- zincblende BN, +4.5% shear strain between [110] and [001]: DFT-PBEsol (remark: without LO-TO splitting) highest zone-center phonon 1107 cm-1 [lab value: unstrained BN (zinc blende, F-43m): highest zone-centre phonon 1055 cm⁻¹ (UV Raman)]
- cubic Mn3Si in Pm-3n, cubic: DFT-r2SCAN (remark: doubtful: the run may have ended in a false, metastable or unconverged electronic or spin state; without LO-TO splitting) highest zone-center phonon 393 cm-1
- rhombohedral Sb2SnTe4 in R-3m, rhombohedral: DFT (LDA) (remark: without LO-TO splitting) highest zone-center phonon 166 cm-1 [lab value: highest zone-centre phonon 162.4 cm⁻¹ (rhombohedral septuple-layer, single crystal, 300 K, Raman)]
- YNi2Ga4 in I4/mmm: DFT-HSE06 (remark: without LO-TO splitting) highest zone-center phonon 258 cm-1
- trigonal Al2B6N5P3 in P3m1, trigonal, -1.5% biaxial strain in the (0001) plane: DFT-PBEsol (remark: without LO-TO splitting) highest zone-center phonon 1059 cm-1
- rhombohedral Al5AsP2Sb2 in R3m, rhombohedral, on the lattice of Ga5P2AsSb2: DFT-PBEsol (remark: without LO-TO splitting) highest zone-center phonon 440 cm-1
- trigonal Al2GaN3 in P-3m1, trigonal, +1.2% shear strain between [0001] and [1-100]: DFT-r2SCAN (remark: without LO-TO splitting) highest zone-center phonon 794 cm-1
- rhombohedral CaFHO in R3m, rhombohedral: DFT-HSE06 (remark: without LO-TO splitting) highest zone-center phonon 3731 cm-1
- γ-InSe in R3m, -1% uniaxial strain along [1-100]: HSE06+D3 (remark: without LO-TO splitting) highest zone-center phonon 232 cm-1 [lab value: unstrained InSe (gamma (layered), R3m): highest zone-centre phonon 227 cm⁻¹ (Raman)]
- rhombohedral As7GaIn6 in R3m, rhombohedral: DFT-PBEsol (remark: without LO-TO splitting) highest zone-center phonon 245 cm-1
- rhombohedral AsBaISr in R3m, rhombohedral: HISS (remark: without LO-TO splitting) highest zone-center phonon 150 cm-1
- cubic MnPbPd2 in Fm-3m, cubic: DFT-HSE06 (remark: without LO-TO splitting) highest zone-center phonon 158 cm-1
- trigonal Au3CsS2 in P-3m1, trigonal: DFT-r2SCAN (remark: without LO-TO splitting) highest zone-center phonon 331 cm-1
- tetragonal ordered Mg0.25Cd0.75Te in P-4m2, tetragonal: DFT-r2SCAN (remark: without LO-TO splitting) highest zone-center phonon 265 cm-1
- tetragonal AuMgTa2 in P4/mmm, tetragonal: DFT-HSE06 (remark: without LO-TO splitting) highest zone-center phonon 287 cm-1
- monoclinic NiO6V2 in C2/m, monoclinic: DFT-PBEsol (remark: without LO-TO splitting) highest zone-center phonon 962 cm-1